DFT results

r2SCAN predicts that TiWNb5Ru7 (Amm2) has a density of states within about 0.4 eV of the Fermi level of 0.832 states/eV per atom.

r2SCAN gives SiO2 (silicon(IV) oxide) (P3121) (+3.6% biaxial strain in the (0001) plane) (remark: without LO-TO splitting) a highest zone-center phonon of 1171 cm⁻¹. As measured, unstrained SiO2 (P3221) has a highest zone-centre phonon of 1157 cm⁻¹ (1.5 K, infrared reflectivity fit).

PBE gives Pd3Nb2Se8 (Pbam) an electron effective mass of 0.50 electron masses.

PET-OMat-S (machine-learned potential) gives Sc2AlN3 (Imm2) a formation energy of -1.5 eV per atom.

SevenNet-0 (machine-learned potential) gives Ag3Ga (Pm-3m) a lowest optical phonon at the zone centre (negative if imaginary) of 69.82 cm⁻¹.

PBEsol predicts that rocksalt hafnium(III) nitride (Fm-3m) (remark: doubtful) has a mean Fermi velocity of 11.06 10⁵ m/s.

WC predicts that MgCd2HgTe4 (Cm) has a hole mass (harmonic mean over directions) of 0.167 m_e.

PBEsol+SOC predicts that TaVMoSi6 (P2) (at 1.5 GPa) has a density of states within about 0.2 eV of the Fermi level of 0.405 states/eV per atom.

vdW-DF-C09 predicts that NaBiTi2O6 (BNT) (P4/mmm) (remark: doubtful) has a hole mass (harmonic mean over directions) of 1.624 m_e.

r2SCAN gives TaNbN2 (P-6m2) (P-6m2 order with 62% unlike pairs) (remark: doubtful: it includes the strain energy of another functional's geometry) an energy relative to the P-6m2 order with 25% unlike pairs of 0.723 meV/atom.

PBE predicts that BaMn2Bi2 (I4/mmm) (+1.2% biaxial strain in the (100) plane) (remark: doubtful: the gap is so narrow that the bands may be crossed or inverted) has a calculated band gap of 0.1 eV.

PBE+D3(BJ) gives WMoSSe3 (P3m1) a volume of 19 Å³ per atom.